Simulation summary

1. NaCaCrO3 in Fddd: r2SCAN+U mean atomic volume 11.1 Å³/atom
2. CsMnVO4 in F-43m: r2SCAN+U mean atomic volume 22.3 Å³/atom
3. Li4SmMg4Cd in P4/m: r²SCAN mean atomic volume 21.9 Å³/atom
4. ScMnBi2 in Pnnm: r²SCAN mean atomic volume 26.4 Å³/atom
5. Y3Sc2Sn3 in P63/mcm: r²SCAN mean atomic volume 26.3 Å³/atom
6. BaCrSb3 in Cmcm: GGA-PBE mean atomic volume 30.7 Å³/atom
7. Ta2W5Ni2 in I4/mmm: r²SCAN mean atomic volume 15.2 Å³/atom
8. nitrogen(IV) oxide (NO2) in P1, spin polarization neglected: r2SCAN+rVV10 mean atomic volume 12.7 Å³/atom [observed: NO2 (P21/c): volume = 13.54 Å³/atom (228 K, diffraction)]
9. URh2Si2 in I4/mmm: r²SCAN mean atomic volume 16.4 Å³/atom [observed: volume = 16.10 Å³/atom (diffraction)]
10. monoclinic gadolinium sesquioxide: HSE mean atomic volume 14.5 Å³/atom [observed: Gd2O3 (Ia-3): volume = 15.70 Å³/atom (diffraction)]
11. VNi3Be4 in P4/mmm: r²SCAN mean atomic volume 9.4 Å³/atom
12. Mn2Ni2GaGe in P-6m2: r²SCAN mean atomic volume 13.0 Å³/atom
13. AgYP2Se6 in P-31c, spin polarization neglected: r²SCAN mean atomic volume 26.9 Å³/atom
14. phoenicochroite (dilead chromate oxide): r²SCAN mean atomic volume 16.2 Å³/atom [observed: volume = 16.03 Å³/atom (diffraction)]
15. CrCo5Ge2 in P4/mmm: GGA-PBE mean atomic volume 11.7 Å³/atom
16. ScNiSi in Pnma: GGA-PBE mean atomic volume 15.0 Å³/atom [observed: volume = 14.81 Å³/atom (diffraction)]